First-principles data

r2SCAN run on AlCo6Ge [P4/mmm, #123], (1 1 2) surface finished: surface formation energy = 1.96 J/m^2
r2SCAN+rVV10 run on Ga2AsP(100) [P-4m2] [zincblende (110)] covered by LuS(100) [Fm-3m] finished: smallest cross-interface atomic separation = 2.75 Å, interface dipole (ID) = -2.44 eV
r2SCAN+rVV10 with HSE06 band edges run on 4H SiC(11-20)/BiOF(001) [P4/nmm] stack finished: valence-band edge of SiC above that of BiOF = 2.47 eV, conduction-band edge of SiC above that of BiOF = 1.41 eV
r2SCAN+rVV10 run on Cu3SnTe4 [I-42m], (001) surface finished: surface formation energy = 0.63 J/m^2
r2SCAN+rVV10 run on LaMg2(100) [Fd-3m] covered by NdTe(100) [Fm-3m] finished: separation work = 1.02 J/m^2, smallest cross-interface atomic separation = 3.09 Å, work function difference (NdTe minus LaMg2) = -0.190 eV
r2SCAN run on Cu3Sn [P63/mmc] finished: V/N = 14.0 Å^3/atom [lab value: Cu3Sn (Cmcm): volume = 14.28 Å³/atom (293 K, diffraction)]
r2SCAN+rVV10 run on Au(111) on Hf-ended SrHfO3(010) (orthorhombic perovskite structure) finished: interfacial separation = 2.39 Å
r2SCAN+rVV10 with HSE06 band edges run on Al(110) [Fm-3m] deposited on LaTaO4(100) [P21/c] (remark: this method failed a lab check: a barrier's change between two metals on one substrate) finished: Schottky barrier to the conduction band = 0.226 eV, Schottky barrier to the valence band = 4.77 eV
r2SCAN+rVV10 run on Ti2AlC(0001) [P63/mmc] covered by TaB2(0001) [P6/mmm] finished: separation work = 7.57 J/m^2, smallest cross-interface atomic separation = 2.36 Å, work function difference (TaB2 minus Ti2AlC) = 1.52 eV
r2SCAN+rVV10 run on GaAs(110) [F-43m] covered by Tb2O2Te(103) [I4/mmm] finished: separation work = 0.626 J/m^2, smallest cross-interface atomic separation = 2.01 Å, interface dipole (ID) = -0.776 eV
r2SCAN+rVV10 run on 2D heterostructure CaFI/GaS finished: interfacial binding energy (Eb) = 10.5 meV/Å², interlayer spacing = 3.80 Å, interfacial dipole shift = -0.0231 eV
r2SCAN with HSE06 band edges run on Pt3Tc on amorphous Al2O3 (remark: a learned potential made the glass; doubtful) finished: Schottky barrier to the valence band = 3.27 eV
r2SCAN+rVV10 run on GaS(0001) [P63/mmc] covered by SrO(100) [Fm-3m] finished: separation work = 0.315 J/m^2, smallest cross-interface atomic separation = 3.30 Å, interface dipole (ID) = -0.359 eV
r2SCAN+rVV10 run on LiNbO2(0001) [P63/mmc] covered by WSe2(0001) [P63/mmc] finished: separation work = 0.547 J/m^2, smallest cross-interface atomic separation = 2.82 Å, interface dipole (ID) = 2.36 eV
r2SCAN+rVV10 run on Fm-3m SrS(100) on Pca21 ZrO2(110) finished: separation work = 0.877 J/m^2, smallest cross-interface atomic separation = 2.46 Å, interface dipole (ID) = -0.370 eV
r2SCAN+rVV10 with HSE06 band edges run on C2/m CuAl(10-1) on R-3c AlF3(0001) (remark: this method failed a lab check: a barrier's change between two metals on one substrate) finished: Schottky barrier to the conduction band = 3.36 eV, Schottky barrier to the valence band = 7.38 eV
r2SCAN+rVV10 run on SrMg2As2(0001) [P-3m1] covered by Cu2ZnGeS4(001) [I-42m] finished: separation work = 0.963 J/m^2, smallest cross-interface atomic separation = 2.32 Å, interface dipole (ID) = 0.634 eV
r2SCAN+rVV10 run on TiW(100) [Fd-3m] [bcc (100)] covered by CoGa3(100) [P42/mnm] finished: separation work = 4.19 J/m^2, smallest cross-interface atomic separation = 2.42 Å, work function difference (CoGa3 minus TiW) = 0.511 eV
r2SCAN+rVV10 run on Fm-3m LaMg3(111) on Fm-3m TiC(100) finished: separation work = 1.98 J/m^2, smallest cross-interface atomic separation = 2.07 Å, work function difference (LaMg3 minus TiC) = -1.26 eV
r2SCAN+rVV10 run on LaAlO3(110) [Pm-3m] covered by Sc3InN(110) [Pm-3m], fit 2 (remark: this method failed a lab check: work of separation) finished: separation work = 1.58 J/m^2
r2SCAN+rVV10 run on Ge(110) [Fd-3m] covered by In2Se3(10-10) [P61] finished: separation work = 1.29 J/m^2, smallest cross-interface atomic separation = 2.42 Å, interface dipole (ID) = 0.127 eV
r2SCAN+rVV10 run on PrSF(001) [P4/nmm] covered by MgF2(100) [P42/mnm] finished: separation work = 0.498 J/m^2, smallest cross-interface atomic separation = 2.38 Å, interface dipole (ID) = -0.0417 eV
r2SCAN+rVV10 run on Mg3Sb2(0001) [P-3m1] covered by Ba4As2O(101) [I4/mmm] finished: separation work = 1.02 J/m^2, smallest cross-interface atomic separation = 1.91 Å, interface dipole (ID) = -1.25 eV
r2SCAN run on SbZr on amorphous ZrO2 (remark: a learned potential made the glass; this method failed a lab check: effective work function on HfO₂) finished: effective work function (EWF) = 3.86 eV
r2SCAN+rVV10 run on 2D heterostructure ZrSe2/MoS2 finished: interfacial binding energy (Eb) = 15.8 meV/Å², interlayer spacing = 3.33 Å, interfacial dipole shift = 0.0323 eV
r2SCAN+rVV10 run on CuInO2(01-12) [R-3m] covered by Cu2O(111) [Pn-3m] finished: separation work = 1.20 J/m^2, smallest cross-interface atomic separation = 1.93 Å, interface dipole (ID) = 0.491 eV
r2SCAN+rVV10 run on PbTiO3(100) [Pm-3m] covered by Ge(100) [Fd-3m] finished: separation work = 1.42 J/m^2, smallest cross-interface atomic separation = 1.99 Å, interface dipole (ID) = 0.785 eV
r2SCAN+rVV10 run on MoSe2(0001) [P63/mmc] covered by Sm2O2S(0001) [P-3m1] finished: separation work = 0.366 J/m^2, smallest cross-interface atomic separation = 3.10 Å, interface dipole (ID) = -0.105 eV
r2SCAN+rVV10 with HSE06 band edges run on InP(100) [F-43m]/LaP(100) [Fm-3m] stack finished: valence-band edge of InP above that of LaP = -0.171 eV, conduction-band edge of InP above that of LaP = 1.14 eV
r2SCAN+rVV10 run on Fm-3m Au(111) on P4/mmm TlAlF4(001) finished: smallest cross-interface atomic separation = 2.98 Å, interface dipole (ID) = 0.874 eV
r2SCAN+rVV10 run on AgLaOS(001) [P4/nmm] covered by Cr(100) [Im-3m] finished: smallest cross-interface atomic separation = 2.71 Å, interface dipole (ID) = 0.444 eV
r2SCAN+rVV10 with HSE06 band edges run on Cmcm ZrSi2(010) on I-42m Cu2ZnGeS4(001) (remark: this method failed a lab check: a barrier's change between two metals on one substrate) finished: Schottky barrier to the conduction band = 0.494 eV, Schottky barrier to the valence band = 1.17 eV